DFT results

1. tetragonal NiK2Sr2O2Se2 in I4/mmm, #139: AM05 density of states within about 0.2 eV of the Fermi level 0.564 states/eV per atom, spin polarisation near the Fermi level -75.04 %, largest spin moment on one atom 0.801 μB
2. monoclinic TaLiO3 in C2/m, #12: r2SCAN volume 12 Å³ per atom; vs experimental value: TaLiO3 (R3c): volume = 10.57 Å³/atom (293 K, diffraction)
3. chalcopyrite AlAgS2 in I-42d, #122, at 0.5 gigapascals: r2SCAN+D3(BJ) lowest optical phonon at the zone centre (negative if imaginary) 32.87 cm⁻¹, mean electronic relative permittivity 5.310, long-wavelength refractive index (mean over directions) 2.304, birefringence (extraordinary less ordinary index) -0.081; vs experimental value: AlAgS2 (chalcopyrite, I-42d) at ambient pressure: refractive index = 2.3
4. TaW2Ru in F-43m: LDA volume 15 Å³ per atom
5. body-centered cubic Na: PBEsol phonon-limited resistivity at 300 K 4 μΩ cm; vs experimental value: resistivity = 4.2 μΩ cm (DC)
6. Si2ZrTiO8 in Cmm2: r2SCAN volume 10 Å³ per atom
7. LaCu2B2C in I4/mmm, on the lattice of LaIr2B2C: r2SCAN density of states within about 0.2 eV of the Fermi level 0.430 states/eV per atom, Drude plasma energy (mean over directions) 4.681 eV, Drude plasma energy (in the basal plane) 4.571 eV, Drude plasma energy (along c) 4.893 eV, resistivity times mean free path, ρλ (mean over directions) 12.49 10⁻¹⁶ Ω m², resistivity times mean free path, ρλ (in the basal plane) 13.34 10⁻¹⁶ Ω m²
8. Sr2PtH4 in I4/mmm, -2% biaxial strain in the (001) plane: vdW-DF3-opt1 (remark: without LO-TO splitting) highest zone-center phonon 1983 cm⁻¹
9. trigonal GaSiSb in P-3m1, #164: r2SCAN+SOC formation energy 0.0 eV per atom
10. cubic Cu4AgTi in F-43m, #216, applied [001]–[110] shear of +4.5%: LDA calculated band gap 0.0 eV
11. rhombohedral GaCdSbTe in R3m, #160, with the lattice vectors of HgGaSbTe: evGW0@r2SCAN calculated smallest direct gap 0.813 eV
12. GaAl2BN4 in I-42m: r2SCAN (remark: without LO-TO splitting) highest zone-center phonon 808 cm⁻¹
13. tetragonal AgPdLu2 in P4/mmm, #123: r2SCAN lattice constant a 3.464 Å, lattice constant c 7.008 Å, density 11.14 g/cm³, mean distance to the nearest neighbour 2.991 Å, shortest distance from Pd to its first shell of neighbours 2.970 Å, longest distance from Pd to its first shell of neighbours 2.970 Å
14. orthorhombic ZnMg4O5 in Immm, #71: r2SCAN electron effective mass 0.36 electron masses
15. cubic RhMgSb in F-43m, #216: PBEsol lowest optical phonon at the zone centre (negative if imaginary) 170.4 cm⁻¹
16. tetragonal Zn2CdMgS4 in I-42m, #121, under uniaxial strain of +1.5% in the [110] direction, other dimensions fixed: PBEsol static dielectric constant 9
17. cubic Ru4ZrMg in F-43m, #216: PBEsol lowest optical phonon at the zone centre (negative if imaginary) 81.37 cm⁻¹
18. orthorhombic Zn2SrO3 in Immm, #71: DSH calculated smallest direct gap 4.593 eV
19. orthorhombic NbSi in Cmcm, #63: r2SCAN transverse speed of sound in a polycrystal 4.025 km/s, elastic Debye temperature 537.0 K
20. tetragonal CoFe2 in I4/mmm, #139, at 4 gigapascals: AM05 density of states within about 0.2 eV of the Fermi level 0.583 states/eV per atom, mean Fermi velocity 4.324 10⁵ m/s, spin polarisation near the Fermi level -46.78 %, largest spin moment on one atom 2.542 μB
21. monoclinic Sn2Si3Ge3 in Cm, #8: optB88-vdW (remark: doubtful: the gap is so narrow that the bands may be crossed or inverted) calculated band gap 0.1 eV
22. monoclinic AgYCaSrSe4 in P2/m, #10, ε_biax = +0.8% in the (001) plane: PBEsol calculated smallest direct gap 1.172 eV
23. B1 ZnO, under uniaxial strain of +1% in the [001] direction, other dimensions fixed: HSE06 mean distance to the nearest neighbour 2.137 Å, shortest distance from Zn to its first shell of neighbours 2.137 Å, longest distance from Zn to its first shell of neighbours 2.159 Å
24. Li3HF2 in Immm: r2SCAN (remark: without LO-TO splitting) highest zone-center phonon 994 cm⁻¹
25. Li4SrAs2 in R-3m: LDA calculated band gap 0.8 eV
26. rhombohedral AlIn3P3Sb in R3m, #160: r2SCAN (remark: doubtful) mean electronic relative permittivity 10.27, mean lattice thermal conductivity at 300 K 20.14 W/(m K), lattice thermal conductivity across the c axis at 300 K 18.95 W/(m K), lattice thermal conductivity along the c axis at 300 K 22.54 W/(m K), mean lattice thermal conductivity at 300 K with a single isotope of each element 20.36 W/(m K), long-wavelength refractive index (mean over directions) 3.205
27. monoclinic AlSc3GeO8 in Cm, #8: PBEsol formation energy -3.0 eV per atom
28. rock-salt InN in Fm-3m, #225, ε_biax = -2.4% in the (110) plane: LDA energy relative to the unstrained cell 18.66 meV/atom, mean in-plane stress, positive in tension -10.14 GPa
29. trigonal SnRb2Cl6 in P-3m1, #164: HSE06 calculated band gap 3.9 eV; vs experimental value: SnRb2Cl6 (Fm-3m): optical gap = 4.42 eV (powder, diffuse reflectance)
30. orthorhombic B5PAsSb3 in Imm2, #44, at 1 gigapascals: PBEsol+D3 (remark: doubtful: the gap is so narrow that the bands may be crossed or inverted) calculated smallest direct gap 0.072 eV
31. monoclinic VZrO4 in Pc, #7: r2SCAN largest spin moment on one atom 0.843 μB
32. rock-salt SrPo: rSCAN volume 40 Å³ per atom; vs experimental value: volume = 39.23 Å³/atom (diffraction)